crystal & symmetry & system & method & result & experiment \\
\hline
TiVN2 & R-3m & -0.75% biaxial strain in the (0001) plane & PET-OMat-S (machine-learned potential) & mean atomic volume 9 A^3/atom & - \\
RhK2CsO2 & I4/mmm & +3% equibiaxial strain in (001), other strain components zero & SCAN+rVV10 & magnetization M 0.3 μB/atom & - \\
Zr3Ba4O10 & I4/mmm & P = 8 GPa & PBEsol & theoretical minimum direct energy gap 3.250 eV & - \\
LiLa2NbO6 & P21/c & - & r2SCAN & formation energy per atom -3.3 eV/atom & - \\
InNbO4 & P2/c & -2% biaxial strain in the (001) plane & PBEsol & mean atomic volume 12 A^3/atom & unstrained InNbO4 (P2/c): volume = 11.96 Å³/atom (diffraction) \\
Nb2TaBa4LiO12 & I4/mmm & - & PBEsol & theoretical minimum direct energy gap 2.661 eV & - \\
2H-TaLiS2 & - & - & rSCAN & theoretical minimum direct energy gap 1.763 eV & - \\
Fe4Pd3Pt & I4/mmm & AFM, alternating (100) planes & r2SCAN & magnetization M 0.0 μB/atom & - \\